rev-vdW-DF2 gives rock-salt lead monoselenide [Fm3̄m, #225] a shear modulus (Hill average) of 27.75 GPa, a Young's modulus (Hill average) of 70.20 GPa, an elastic constant C11 of 126.3 GPa, an elastic constant C12 of 11.47 GPa, an elastic constant C44 of 16.25 GPa and a Poisson's ratio (Hill average) of 0.265. When it is measured, the shear modulus is 25.3 GPa (rock salt, ultrasonic sound velocity), the Young's modulus is 64.8 GPa, the C11 is 123.7 GPa (300 K), the C12 is 19.7 GPa (rock salt, 77.4 K), the C44 is 16.42 GPa (rock salt, 195.8 K) and the Poisson's ratio is 0.27 (polycrystal, PECS sintered).